Crystal & Space group & Case & Theory & Result & observed \\
\hline
trigonal Pb$_{5}$ZnSTe$_{5}$ & P3m1, No. 156 & - & DFT-HSE06 & calculated E$_{g}$ (direct) 1.477 eV & - \\
trigonal S & P3$_{2}$21, No. 154 & +0.5% axial strain in the [0001] direction & RS-DDH & calculated E$_{g}$ (direct) 3.877 eV & - \\
KAuS2 & Cmcm & on the lattice of RbAuS2 & DD-r²SCANH & calculated E$_{g}$ (direct) 3.062 eV & - \\
monoclinic C$_{5}$H$_{4}$Br$_{2}$OS$_{2}$ & C2/c, No. 15 & at 1 GPa & GW (G0W0 from PBE) & calculated E$_{g}$ (direct) 4.135 eV & - \\
tetragonal potassium platinum bromide K$_{2}$PtBr$_{6}$ & P4/mnc, No. 128 & - & HSE06@PBE & calculated E$_{g}$ (direct) 2.411 eV & - \\
tetragonal strontium scandium oxide Sr$_{2}$Sc$_{2}$O$_{5}$ & P4/mmm, No. 123 & -2% axial strain in the [100] direction & DFT-HSE06 & calculated E$_{g}$ (direct) 3.535 eV; strain energy 0.208 meV per atom; applied uniaxial stress (σ > 0 for tension) -0.256 GPa & - \\
rhombohedral beryllium mercury sulfide BeHg$_{3}$S$_{4}$ & R3m, No. 160 & - & GW (G0W0 from HSE06) & calculated E$_{g}$ (direct) 1.093 eV & - \\
rhombohedral titanium oxide TiO$_{2}$ & R3m, No. 160 & - & DFT (LDA) & calculated E$_{g}$ (direct) 1.139 eV & TiO2 (anatase, I41/amd): smallest direct gap = 3.98 eV (experiment quoted from earlier work) \\
monoclinic CdAl$_{4}$As$_{2}$P$_{2}$S & Pm, No. 6 & +1.5% (001) biaxial strain & DFT (LDA) & calculated E$_{g}$ (direct) 1.524 eV & - \\
scheelite-type PbWO$_{4}$ & I4$_{1}$/a, No. 88 & -0.5% axial strain in the [001] direction & GLLB-SC & calculated E$_{g}$ (direct) 5.251 eV & unstrained PbWO4 (scheelite, I41/a): band gap = 3.9 eV \\
tetragonal PdTl$_{2}$Br$_{4}$Cl$_{2}$ & I4/mmm, No. 139 & - & DFT-PBEsol & calculated E$_{g}$ (direct) 0.372 eV & - \\
C9H8INO2S & P-1 & at 6 GPa & DFT (LDA) & calculated E$_{g}$ (direct) 2.545 eV & - \\
triclinic ordered AgInSe$_{1.25}$S$_{0.75}$ & P1, No. 1 & -1% (001) biaxial strain & DFT-HSE06 & calculated E$_{g}$ (direct) 1.350 eV; strain energy 1.184 meV per atom; half-trace of the in-plane stress tensor (compression negative) -0.682 GPa & - \\
CSe & Pnma & at 0.5 GPa & HSE06+D3 & calculated E$_{g}$ (direct) 3.883 eV; median photon energy hν for optical transitions 6.305 eV & - \\
rhombohedral CdGa$_{4}$Sb$_{4}$Se & R3m, No. 160 & - & GW (G0W0 from r²SCAN) & calculated E$_{g}$ (direct) 0.963 eV & - \\
NaAs3O4I2 & Amm2 & - & M06 & calculated E$_{g}$ (direct) 2.433 eV & - \\